Computed values

GGA-PBEsol gives a neutral vacant Ge site (site 1 of 3) in ordered Sn0.2Si0.3Ge0.5 (space group I-4m2) (30-atom supercell, referenced to the pure elements) an energy of formation of 3.13 eV.
PET-OMat-S (machine-learned potential) gives GdCo2Ni3 (space group Cmmm) (remark: not the ground state) a bulk modulus B of 135 GPa.
GGA-PBE gives a neutral Si vacancy in fluorite-type CoSi2 (space group Fm-3m) (48-atom cell, Si-rich) an energy of formation of 2.23 eV.
SCAN gives the (100) facet of monoclinic AlGaO3 (t_film = 11.5 Å) an IP of 7.08 eV.
HSE06@PBE predicts that the (11-20) facet of GeS (germanium monosulfide) (space group R3m) (t_film = 9.4 Å) has a theoretical Eg (direct) of 1.381 eV. Experimentally, bulk GeS (Pnma) has a smallest direct gap of 1.7 eV (single crystal, 20 K, photoreflectance).
GGA-PBE gives MoSi6W2 (space group C222) an E_form of -0.34 eV per atom.
DFT-LDA gives a neutral Te-on-Pt antisite in MoPtSe3Te (space group P3m1) (24-atom simulation cell) a density of states within about 0.4 eV of the Fermi energy of 0.444 states/eV per atom.
GGA-PBE predicts that the (110) facet of chalcopyrite lithium indium telluride (space group I-42d) (t_film = 13.8 Å) has a surface formation energy of 0.28 J m-2.
GGA-PBE gives a substitutional B impurity at the C site (site 2 of 2) in C3Hf4N (space group R-3m) (on 1 of 12 sublattice sites) a density of states within about 0.4 eV of the Fermi energy of 0.154 states/eV per atom.
r²SCAN+D3(BJ)-ATM predicts that O substituting for N (next to 6 Zr) in Hf3Zr4N7 (space group P-1) (1 in 14) has a density of states within about 0.4 eV of the Fermi energy of 0.306 states/eV per atom.
rev-vdW-DF2 gives the (110) facet of Mo4Ta (space group I4/m) (t_film = 14.9 Å) a density of states within about 0.2 eV of the Fermi energy of 0.596 states/eV per atom.
r2SCAN meta-GGA gives a substitutional Ga impurity at the Ge site (next to 1 Ge and 3 Si) in ordered Ge0.75Si0.25 (space group R3m) (on 1 of 21 sublattice sites) (remark: doubtful) a substitution energy of 0.37 eV.
GGA-PBEsol gives a neutral Si interstitial in Ge3Si2 (space group R-3m) (30-atom cell) a maximum atomic displacement in the host lattice of 1.560 Å.
GGA-PBEsol predicts that the (110) facet of CaHfIrZn (space group F-43m) (t_film = 9.4 Å) has an average nearest-neighbor distance of 2.699 Å, a slab thickness between the outermost nuclei of 8.777 Å and a minimum distance between any two atoms of 2.611 Å.
GGA-PBEsol gives a neutral vacant Zr site (site 2 of 2) in HfSi8TiZr2 (space group Cm) (36-atom simulation cell) a density of states within about 0.4 eV of the Fermi energy of 0.240 states/eV per atom.
GGA-PBE predicts that an ultrathin sheet of CdMgO4Sn2 (remark: doubtful) has an IP of 5.32 eV.
GGA-PBE predicts that diamond-cubic germanium (space group Fd-3m) (remark: doubtful) has a longitudinal wave speed cL in a polycrystal of 4.716 km s⁻¹, a speed of sound (shear waves, polycrystal) of 2.789 km s⁻¹ and a Debye temperature derived from elastic moduli of 318.1 K. Measurements on it find a longitudinal speed of sound of 5.18 km/s (293 K), a transverse speed of sound of 3.207 km/s (cubic, 0 K) and a Debye temperature of 374 K (diamond, 300 K).
HSE06 hybrid DFT gives an ultrathin sheet of MoSeTe (space group Cm) (1 layer thick) an IP of 5.35 eV.
GGA-PBEsol gives the (11-20) facet of ZnSiN2 (zinc silicon nitride) (space group R3m) (t_film = 4.6 Å) an electron affinity of 4.56 eV.
revPBE+D3(BJ) gives NaCl-type lithium bromide an atomic volume of 19.1 A^3/atom. When it is measured, the volume is 20.81 Å³/atom (diffraction).
MACE-MPA-0 (machine-learned potential) predicts that the (110) surface of In (space group Im-3m) (13.4 Å film) has a surface formation energy of 0.32 J m-2. In experiments on In (I4/mmm), the mean surface energy is 0.63 J/m² (generally measured just below melting point).
r²SCAN+rVV10 predicts that a sheet of r-BN (space group R3m) (4 layers) has a reciprocal of the direction-averaged inverse hole effective mass of 1.134 m_0.
r²SCAN+D3(BJ) predicts that the (11-20) facet of 2H-silicon carbide (space group P63mc) (film thickness: 9.3 Å, termination: H) has an IP of 5.28 eV.
rSCAN predicts that a substitutional Se impurity at the N site in CHfNZr (space group R3m) (on 1 of 7 sublattice sites) has a density of states within about 0.4 eV of the Fermi energy of 0.245 states/eV per atom.